Calculated properties

[LDA] ZnS in R3m, rhombohedral, chlorine-on-sulfur substitution (site 1 of 3), sublattice concentration 1/12: lattice constant a = 3.771 Å, lattice constant c = 27.64 Å, mean distance from the doped site to its 4 nearest neighbours = 2.477 Å, change in volume per atom = 2.322 %
[RPBE] ordered Hf0.8Ti0.2N(110) slab in I4/mmm, tetragonal, 8.9 Å thin film: computed band gap = 0.0 eV
[PBEsol] AlGaInSb3 in P3m1, trigonal: lattice constant a = 8.877 Å, lattice constant c = 10.85 Å
[PBEsol] Hg5CdTe6 in P31m, trigonal, neutral mercury-site vacancy (site 1 of 2), supercell of 36 atoms: mean outward shift of the defect site's first shell of neighbours = -0.292 Å, largest shift of a host atom = 0.318 Å
[PBE] CuAl, (10-10) surface slab, thickness ≈ 7 Å, indexed as {211} in the underlying cubic cell, Ni substituted for the outermost Cu: computed band gap = 0.0 eV
[SevenNet-l3i5 (machine-learned potential)] Cu3InO2(100) slab in P2, monoclinic, 13.7 Å thin film: surface energy = 0.4 J/m²
[SevenNet-l3i5 (machine-learned potential)] BN in Fmm2, orthorhombic, neutral boron-site vacancy, N-rich environment, 24 atoms per supercell (remark: doubtful: it includes the strain energy of another functional's geometry): formation energy = 7.5 eV
[PBE] Fe2Co5 in C2/m: shortest distance between two atoms = 2.444 Å
[PBEsol] ordered SnSSe0.25Te0.75 in R3m, rhombohedral, neutral antisite tin on the tellurium sublattice, supercell of 24 atoms: mean outward shift of the defect site's first shell of neighbours = 0.005 Å, largest shift of a host atom = 0.213 Å
[PET-OMAD-S (machine-learned potential)] Au2In3Sn in R3m, (11-20) surface, 7.0 Å film: surface energy = 0.6 J/m²
[PBEsol] Ge2SiN4 in Pm, monoclinic, neutral nitrogen-site vacancy (site 8 of 8), supercell of 28 atoms (remark: doubtful): net spin moment of the cell = 0.279 μB, largest spin moment on one atom = 0.019 μB
[mBJ] InAlSc4N6 in C2/m, monoclinic: computed band gap = 1.9 eV
[PBE] Ti4CN3 in P4/mmm, neutral C vacancy, 32-atom cell: mean outward shift of the defect site's first shell of neighbours = 0.085 Å, largest shift of a host atom = 0.127 Å
[PW91] rhombohedral GeTe(11-20) slab, 8.4 Å thin film: surface energy = 0.2 J/m²
[PBE] rock salt ScN(001) slab, 6.8 Å thin film: electron affinity = 3.3 eV
[r²SCAN+rVV10] Zr2IrAuSn2 in R3m, Ru substituting for Ir, 1 in 4: substitution energy = 1.5 eV
[LDA] Cd3S2Te in P3m1, Bi substituting for Te, under -3% of biaxial strain in the (0001) plane (on the ordered crystal's own axes), 1 in 4 (remark: doubtful: the moment doesn't fit the electron count, so bands are partly filled on this k-mesh): net spin moment of the cell = 0.666 μB, largest spin moment on one atom = 0.173 μB
[HSE06@PBE] CaSnSiO5 in C2/c, Ge substituting for Si, 1 in 4: computed widest gap near the Fermi level = 5.048 eV, computed gap between filled and empty levels = 5.048 eV
[HSE06@PBE] rock-salt BaO in Fm-3m, (001) surface, 8.4 Å film: electron affinity = 1.0 eV [measured: BaO (Fm-3m): electron affinity = 0.6 eV (approximate, oxide cathode, photoemission and absorption thresholds)]
[r²SCAN] Rh3LaB2 in P6/mmm, hexagonal, neutral lanthanum-site vacancy, 36-atom cell, μ_i = μ_i(pure element) (remark: doubtful): formation energy = 2.6 eV
[PW91] MnP-type NiSi(010) slab in Pnma, orthorhombic, 10.2 Å thin film: density of states within about 0.2 eV of the Fermi level = 0.360 states/eV per atom
[HSE06] zinc blende CdTe(110) slab, 11.7 Å thin film: electron affinity = 3.8 eV [measured: CdTe (zinc blende, F-43m): electron affinity = 4.28 eV (300 K)]
[SevenNet-l3i5 (machine-learned potential)] rutile VO2 in P42/mnm, tetragonal (remark: doubtful: it relaxed to a cell whose proportions differ from the given one's by over 8%): volume = 10 Å³ per atom [measured: volume = 9.77 Å³/atom (diffraction)]
[PBE] AuSb2 in Pa-3, (001) surface, 10.2 Å film: surface energy = 0.3 J/m²
[r²SCAN] ordered In0.75Ga0.25N(010) slab in Cm, monoclinic, 3.5 Å thin film (remark: doubtful: it includes the strain energy of another functional's geometry): surface energy = 1.2 J/m²
[PBE] Sn2Se3S in R-3m: density = 5.144 g/cm³, mean distance to the nearest neighbour = 2.694 Å, lattice constant a = 7.669 Å, lattice constant c = 19.25 Å, mean distance from S to its 3 nearest neighbours = 2.626 Å, mean distance from Se to its 3 nearest neighbours = 2.744 Å
[HSE06] Cs2GeCl6, (111) film, about 11 Å thick, with Ag for the outermost Cs: computed band gap = 2.8 eV
[r²SCAN+D3(BJ)] MoW2Nb2S10 in Cm, monoclinic, isolated sheet, number of layers: 1: work function = 6.0 eV
[HSE06@PBE] Mo2WS3Se3 in Cm, monoclinic: computed band gap = 1.2 eV
[HSEsol] NiPO3 in C2/m, monoclinic (remark: not the ground state; doubtful: the step to a band edge, which was taken from another method's bands, may not hold here): computed band gap = 3.3 eV
[MACE-MPA-0 (machine-learned potential)] ordered AlAs0.5Sb0.5 in R3m, rhombohedral (remark: without LO-TO splitting): highest zone-center phonon frequency = 332 cm⁻¹
[PBEsol] Li3Ag in P63/mmc, (0001) surface, 11.6 Å film: density of states within about 0.2 eV of the Fermi level = 0.506 states/eV per atom